DFT results

At the r2SCAN level, Ca4RuIr3Ga2Si2 (space group No. 42) shows a V/N of 20.5 Å³ per atom.
According to PBEsol, the Ti-Nb-Mo-Al compound TiNbMoAl5 (space group No. 123) has an elastic stiffness constant C33 of 207.1 GPa, an elastic stiffness constant C44 of 92.24 GPa and a Poisson's ratio νH in the Hill approximation of 0.294.
At the PET-MAD-S 1.6 (machine-learned potential) level, the Ti-Zn-In compound Ti2ZnIn (space group No. 123) shows an elastic stiffness constant C44 of 83.03 GPa, a Poisson's ratio νH in the Hill approximation of 0.272, a longitudinal sound speed in the polycrystalline material of 5.053 km s⁻¹, an aggregate shear-wave velocity VS of 2.828 km s⁻¹ and a ΘD (elastic) of 364.1 K.
At the rVV10 level, SrOBr (space group C2/m) (remark: without LO-TO splitting) shows a maximum zone-center phonon frequency (no LO-TO splitting) of 775 1/cm.
According to PBEsol, beta-NaFeO2-type magnesium silicon nitride ((001)-plane biaxial strain: -0.8%) has a lowest zone-center optical phonon frequency (negative if imaginary) of 208.0 1/cm, a mean clamped-ion dielectric constant of 4.404 and a static refractive index n(0) averaged over directions of 2.099.
According to HSE06, LaTaO4 (space group I41/a) (+1.2% biaxial strain in the (001) plane) has a V/N of 14.3 Å³ per atom. Measurements on unstrained LaTaO4 (Cmc21) find a volume of 13.70 Å³/atom (diffraction).
According to SevenNet-0 (machine-learned potential), La2Pd2PBiO2 (space group No. 99) (remark: doubtful: it relaxed to a cell whose proportions differ from the given one's by over 8%) has a lowest zone-center optical phonon frequency (negative if imaginary) of 42.34 1/cm.
At the PBEsol level, rubidium potassium calcium antimonide (RbKCa2Sb2) (space group No. 99) shows a heat of formation of -0.80 eV/atom.
At the r²SCAN+rVV10 level, SnSeS4 (space group No. 10) (at p = 8 GPa) shows a calculated E_gap of 0.88 eV.
At the PBEsol level, the Sc-Pd-Ni-Ga compound ScPdNiGa (space group No. 216) shows a DOS within ~0.2 eV of EF of 0.546 states/eV per atom, an average vF of 5.397 10⁵ m/s, a G_VRH of 37.70 GPa, an E_Hill of 104.2 GPa, an elastic stiffness constant C11 of 173.3 GPa and an elastic stiffness constant C12 of 132.9 GPa.
According to r2SCAN, the Ti-Rh-Zn compound TiRhZn (space group No. 15) has an average nearest-neighbor distance at the 12-coordinate Zn site of 2.739 angstrom.
According to r2SCAN, L12 TiIr3 ((111)-plane biaxial strain: +1%) has a lowest zone-center optical phonon frequency (negative if imaginary) of 122.3 1/cm.
According to AM05, sodium gold tin selenide (NaAuSnSe2) (space group No. 13) (remark: doubtful: it includes the strain energy of another functional's geometry) has a heat of formation of -0.47 eV/atom.
According to HSE06, Hg5SeTe4 (space group No. 160) has a calculated E_gap of 0.00 eV.
At the TM level, TiZrBi (space group I4/mmm) shows a DOS within ~0.2 eV of EF of 1.110 states/eV per atom.
According to LDA, orthorhombic OsB2 (space group Pmmn) has a DOS within ~0.2 eV of EF of 0.206 states/eV per atom.